DFT results

* ordered WSnSe₁.₅Te₂.₅ (P3m1): rev-vdW-DF2 formation energy -0.06 eV per atom
* ordered In₀.₅Al₁.₅O₃ (Cm): r2SCAN lattice constant a 12.25 Å, lattice constant b 3.038 Å, lattice constant c 5.813 Å, density 4.594 g/cm³, mean distance to the nearest neighbour 1.816 Å, β of the conventional cell 102.9 °
* Mo₆PbSe₄S₄ (P1̄), +0.5% biaxial strain parallel to (001): GFN1-xTB (tight binding) calculated band gap 0.00 eV
* Ta₂NbWMo₂ (Cmm2), +0.5% biaxial strain parallel to (100): SevenNet-l3i5 (machine-learned potential) energy relative to the unstrained cell 0.638 meV/atom, mean in-plane stress, positive in tension 1.189 GPa
* cuprostibite (Cu₂Sb), -1.5% biaxial strain parallel to (001): PBE lattice constant a 3.972 Å, lattice constant c 6.225 Å, density 8.415 g/cm³, mean distance to the nearest neighbour 2.617 Å, shortest distance from Sb to its first shell of neighbours 2.681 Å, longest distance from Sb to its first shell of neighbours 2.818 Å; vs measured: unstrained Cu2Sb (cuprostibite, P4/nmm): density 8.42 g/cm³ (calculated from cell, natural mineral, X-ray); unstrained Cu2Sb (tetragonal, P4/nmm): a = 3.992, c = 6.091 Å
* ScTiN₂ (P4/mmm): PBE formation energy -1.83 eV per atom
* ordered In₀.₅Ga₀.₅Se₀.₇₅Te₀.₂₅, 2D form, in-plane εxx = εyy = +3%: HSE06@PBE calculated smallest direct gap 1.782 eV
* Al2GaP3 (Cc): rSCAN (remark: doubtful: it includes the strain energy of another functional's geometry) formation energy -0.69 eV per atom
* BiSb₃Te₆, 2D form, in-plane εxx = εyy = +1%: PBEsol energy relative to the unstrained cell 1.332 meV/atom, mean in-plane stress, positive in tension 0.704 N/m
* Ba₂ZrPbO₆ (P4/mmm), (001)-plane biaxial strain: +2.4%, cell clamped out of plane: rSCAN electron effective mass 0.21 electron masses
* Al₃B₅P₈ (Pmm2): LDA electron effective mass 0.28 electron masses
* MgCd₂SSe₂ (Imm2), -1.2% biaxial strain parallel to (001): LDA energy relative to the unstrained cell 1.077 meV/atom, mean in-plane stress, positive in tension -0.585 GPa
* Ta₂CN (P6̄m2): MACE-MPA-0 (machine-learned potential) volume 11.3 Å³ per atom
* VSn₃S₈, 2D form, in-plane εxx = εyy = +3%: RPBE (remark: doubtful: the cells may be in different spin or electronic states, so their differences needn't come from the stated change) magnetic moment 0.08 μB per atom
* Pb₂HfSnO₆ (Pmm2): r2SCAN calculated smallest direct gap 3.282 eV
* Ba₂TiSnO₆ (P4/mmm): SevenNet-l3i5 (machine-learned potential) volume 13.9 Å³ per atom
* MoS (P6₃/mmc): optB88-vdW formation energy -0.20 eV per atom
* stannite-type Cu₂HgSnSe₄: LDA volume 23.5 Å³ per atom; vs measured: volume 24.25 Å³/atom (diffraction)
* Cd₃Hg₃S₄Se₂ (Cm): Stillinger-Weber (force field) bulk modulus 60 GPa
* ordered ZnS₀.₅Se₀.₂₅Te₀.₂₅ (Pmm2), -2% biaxial strain parallel to (010): MACE-MPA-0 (machine-learned potential) energy relative to the unstrained cell 6.091 meV/atom, mean in-plane stress, positive in tension -2.111 GPa
* Ga4PN3 (P-43m), at 15 GPa: GFN1-xTB (tight binding) volume 13.4 Å³ per atom
* CsRbSnFI₅ (Imm2): r2SCAN (remark: doubtful) hole mass (harmonic mean over directions) 0.963 m_e
* AsTe (P6₃/mmc), starting from the NiAs-type structure: PBE (remark: doubtful) energy relative to the rocksalt structure 104.4 meV/atom
* Ba₂SrTi₃O₉ (Cm), +0.75% biaxial strain parallel to (001): rigid-ion Morse (force field) (remark: doubtful) energy relative to the unstrained cell 0.953 meV/atom, mean in-plane stress, positive in tension 1.605 GPa